Simulation summary

According to hybrid DFT (HSE06), Zn2CdSe3 [I2_12_12_1] has a volume per atom of 22 Å³ per atom.
At the r2SCAN+rVV10 level, CsCl-type VRu shows a volume per atom of 13 Å³ per atom. Experiment gives VRu (Pm-3m) a volume of 13.37 Å³/atom (diffraction).
At the hybrid DFT (HSE06) level, Mn2Co3Al [Cmmm] (ε_biax = +2.25% in the (100) plane) shows a volume per atom of 14 Å³ per atom.
At the mBEEF level, SrGaPO [P3m1] shows a volume per atom of 20 Å³ per atom.
According to optB88-vdW, Ni2In-type MnPtGa has a volume per atom of 15 Å³ per atom. Experimentally, MnPtGa (P63/mmc) has a volume of 15.08 Å³/atom (diffraction).
According to DFT (LDA), HgTe [P3221] has a volume per atom of 29 Å³ per atom. Measurements on HgTe (F-43m) find a volume of 34.01 Å³/atom (diffraction).
At the r2SCAN+rVV10 level, BaMnFeP2 [I-4m2] (remark: doubtful: the cells may be in different spin or electronic states, so their differences needn't come from the stated change) shows a volume per atom of 19 Å³ per atom.
At the MACE-MPA-0 (machine-learned potential) level, CdY2Ag [P4/mmm] (-2.4% biaxial strain in the (001) plane) shows a volume per atom of 25 Å³ per atom.
According to PBEsol+D3, Rb2SrO2 [P-3m1] (remark: doubtful: it relaxed to a cell whose proportions differ from the given one's by over 8%) has a volume per atom of 22 Å³ per atom.
At the PET-OMAD-S (machine-learned potential) level, Ga2Al2PSb2As [C2] shows a volume per atom of 25 Å³ per atom.
According to r2SCAN+rVV10+SOC, Pb7C3 [Imm2] has a volume per atom of 26 Å³ per atom.
According to r2SCAN+rVV10, InAuSn [F-43m] has a volume per atom of 24 Å³ per atom.
According to DFT-PBEsol, Ta5W4 [P-3m1] has a volume per atom of 17 Å³ per atom.
According to DFT (r2SCAN), CsNa2BiBr6 [R3] has a volume per atom of 35 Å³ per atom.
According to DFT-PBEsol, AgZn2InSe4 [I-42m] (ε_biax = -1.5% in the (001) plane) has a volume per atom of 24 Å³ per atom.
At the vdW-DF-cx level, Ba3HfTi2O9 [P-3m1] shows a volume per atom of 13 Å³ per atom.
At the DFT-PBEsol level, tetragonal SrC2 (ε_biax = -4.5% in the (001) plane) shows a volume per atom of 17 Å³ per atom. In the lab, unstrained SrC2 (I4/mmm) shows a volume of 19.09 Å³/atom (diffraction).
According to DFT-PBEsol, beta-Ge3N4 [P6_3/m] (P = 10 GPa) has a volume per atom of 12 Å³ per atom.
According to DFT (r2SCAN), HfPt2Au [I4/mmm] has a volume per atom of 17 Å³ per atom.
According to AM05, Mg3BeP2O [P4/mmm] has a volume per atom of 17 Å³ per atom.
At the DFT-PBEsol level, Ba4Ag3AuSb4 [C2] shows a volume per atom of 31 Å³ per atom.
According to optB88-vdW, rock-salt CaTe [Fm-3m] has a volume per atom of 33 Å³ per atom. In the lab, it shows a volume of 31.93 Å³/atom (diffraction).
At the AM05 level, SrMg4Sc [F-43m] shows a volume per atom of 27 Å³ per atom.
At the DFT (r2SCAN) level, Na3HgF6 [R3] (P = 16 GPa) shows a volume per atom of 11 Å³ per atom.